{"compound": "HfW2O8", "space_group": "P-3m1", "system": "sheet, 2 layers", "method": "HISS", "calculated minimum direct band gap [eV]": 6.215}
{"compound": "RbZnI3", "space_group": "C2/m", "system": "(001) surface, 11.7 Å film", "method": "PBEsol", "calculated minimum direct band gap [eV]": 3.259}
{"compound": "orthorhombic lithium bismuth antimonide Li9BiSb2", "space_group": "#71", "system": "(001) surface, 6.9 Å thick film", "method": "evGW0@r²SCAN", "calculated minimum direct band gap [eV]": 1.651}
{"compound": "orthorhombic barium oxide BaO3", "space_group": "#41", "system": "(010) surface, 7.1 Å thick film", "method": "HSE06", "calculated minimum direct band gap [eV]": 4.323}
{"compound": "rhombohedral Cd2Zn2S3Se", "space_group": "#160", "system": "(11-20) surface, 4.0 Å thick film", "method": "PBEsol", "calculated minimum direct band gap [eV]": 2.257}
{"compound": "tetragonal indium gallium phosphide In4GaP5", "space_group": "#119", "method": "HSE06", "calculated minimum direct band gap [eV]": 1.487, "lab value": "Ga0.2In0.8P (alloy, F-43m): band gap = 1.54 eV (single crystal, 300 K, direct, absorption)"}
{"compound": "post-perovskite MgGeO3", "space_group": "Cmcm", "system": "(110) surface, 10.8 Å film", "method": "HISS+SOC", "calculated minimum direct band gap [eV]": 4.806, "lab value": "bulk MgGeO3 (Pbca): optical gap = 5.68 eV (polycrystal, 295 K, diffuse reflectance)"}
{"compound": "trigonal Ca3STe2", "space_group": "#164", "system": "(11-20) surface, 8.6 Å thick film", "method": "GLLB-SC", "calculated minimum direct band gap [eV]": 4.042}